Calculated properties

- pyrite-type palladium diselenide(010), 12.5 Å thick: PBE work function 4.93 eV [expt.: PdSe2 (puckered pentagonal layered, Pbca): work function 4.88 eV (film, 20 layers, Kelvin probe force microscopy)]